crystal & symmetry & system & lab value & method & remark & result \\
\hline
trigonal Zr$_2$Hf$_2$S$_3$Se$_5$ & P3m1 & (0001) biaxial strain, ε = +2% & - & PW91 & - & hole mass (harmonic mean over directions) 0.271 m_e \\
HfZrN2 & P-6m2 & -2.4% biaxial strain in the (0001) plane & - & PET-MAD-S 1.6 (machine-learned potential) & - & volume 11 Å³/atom \\
tetragonal CdZr & P4/nmm & - & - & PBE & - & volume 22 Å³/atom \\
tetragonal PbCu$_2$GeS$_4$ & I-4 & - & - & r2SCAN & - & lowest optical phonon at the zone centre (negative if imaginary) 39.59 cm⁻¹ \\
monoclinic ordered Ge$_{0.5}$Si$_{0.5}$O$_2$ & C2 & uniaxial strain ∥ [100]: +0.75% & - & PET-MAD-S 1.6 (machine-learned potential) & - & volume 15 Å³/atom \\
trigonal Bi$_2$Mg$_2$Ca & P-3m1 & - & - & PBEsol & - & elastic constant C33 62.26 GPa; elastic constant C44 26.16 GPa; Poisson's ratio (Hill average) 0.241; longitudinal speed of sound in a polycrystal 3.505 km/s; transverse speed of sound in a polycrystal 2.048 km/s; elastic Debye temperature 219.0 K \\
monoclinic Zn$_5$CdO$_6$ & Cm & (010) biaxial strain, ε = -1.5% & - & CHGNet 0.3.0+D3(BJ) (machine-learned potential) & - & volume 13 Å³/atom \\
fluorite-type BaCl$_2$ & - & uniaxial strain ∥ [001]: +0.5% & - & LDA & - & energy relative to the unstrained cell 0.084 meV/atom; uniaxial stress, positive in tension 0.222 GPa \\
rock salt ZrN & - & - & bulk modulus = 248 GPa & PBE & - & bulk modulus 250 GPa \\
monoclinic ordered Ga$_{0.5}$Al$_{0.5}$Sb & C2/m & - & - & PBE & doubtful: the k-mesh, or the interpolation on it, may be too coarse & density of states within about 0.2 eV of the Fermi level 0.362 states/eV per atom; mean Fermi velocity 9.311 10⁵ m/s \\
monoclinic Ti$_2$ZrHfO$_8$ & Pm & - & - & GLLB-SC & - & computed smallest direct gap 5.999 eV \\
monoclinic MoZrSi$_4$ & P2 & - & - & MACE-MPA-0 (machine-learned potential) & - & bulk modulus 193 GPa \\
AsSbSeTe$_2$ & - & ultrathin sheet, biaxial strain ε$_∥$ = +1.5% & - & PBE & without LO-TO splitting & top optical phonon 192 cm-1 \\
orthorhombic PbAu$_4$SiP$_4$ & Amm2 & - & - & PBE & - & energy of formation 0.0 eV/atom \\
rhombohedral ordered MgSe$_{0.5}$Te$_{0.5}$ & R3m & - & - & WC & - & computed band gap 1.7 eV \\
L1₂-ordered AgPt$_3$ & - & - & volume = 14.83 Å³/atom (diffraction) & PBEsol & - & volume 15 Å³/atom \\
cubic Ge$_5$C$_3$ & P-43m & uniaxial strain ∥ [001]: +2% & - & PBEsol & without LO-TO splitting & top optical phonon 597 cm-1 \\
ReMoTe$_4$ & - & ultrathin sheet, uniaxial ε = +2.4% along the shortest lattice translation & - & r2SCAN & - & density of states within about 0.2 eV of the Fermi level 0.367 states/eV per atom \\
trigonal ordered SnS$_{1.5}$Se$_{0.5}$ & P3m1 & (0001) biaxial strain, ε = +1.5% & - & rev-vdW-DF2 & - & volume 24 Å³/atom \\
tetragonal VTiC$_2$ & P4/mmm & - & - & PBE & - & volume 10 Å³/atom \\
monoclinic Sn$_3$GeSi$_2$N$_8$ & Pm & - & - & PET-OMAD-S (machine-learned potential) & - & volume 14 Å³/atom \\
cubic V$_2$ZnSe$_4$ & Fd-3m & - & - & LDA & doubtful: it includes the strain energy of another functional's geometry & energy of formation -0.6 eV/atom \\
orthorhombic Sn$_2$V & Fddd & - & volume = 20.24 Å³/atom (diffraction) & MACE-MPA-0 (machine-learned potential) & - & volume 20 Å³/atom \\
orthorhombic CuGe$_2$N$_3$ & Cmc2$_1$ & (001) biaxial strain, ε = -1.6% & - & PET-MAD-S 1.6 (machine-learned potential) & - & volume 11 Å³/atom \\
hexagonal Nb$_2$TaC$_3$ & P-6m2 & (0001) biaxial strain, ε = +2.4% & - & PET-MAD-S 1.6 (machine-learned potential) & - & volume 14 Å³/atom \\
rhombohedral PbGeSTe & R3m & - & - & PBEsol & without LO-TO splitting & top optical phonon 187 cm-1 \\
tetragonal Ba$_8$Sb$_4$OH$_2$ & I4/mmm & (001) biaxial strain, ε = -2.4% & - & PBEsol & - & strain normal to the (001) plane 1.215 % \\
hexagonal WTaTe$_4$ & P-6m2 & (0001) biaxial strain, ε = -1% & - & rev-vdW-DF2 & - & strain normal to the (0001) plane 0.539 % \\
cubic AlZnPt & F-43m & - & - & PBE & - & computed band gap 0.0 eV \\
monoclinic ordered Mg$_{0.5}$Zn$_{0.5}$O & Cm & (010) biaxial strain, ε = +1% & Mg0.5Zn0.5O (alloy): band gap = 4.5 eV (film, metastable solid solution) & PBEsol & - & computed band gap 1.7 eV \\
orthorhombic SnFeCu$_2$ & Amm2 & - & - & SevenNet-0 (machine-learned potential) & - & bulk modulus 120 GPa \\
cubic Cr$_4$InAgSe$_8$ & F-43m & (111) biaxial strain, ε = -0.75% & - & MACE-MPA-0 (machine-learned potential) & - & volume 23 Å³/atom \\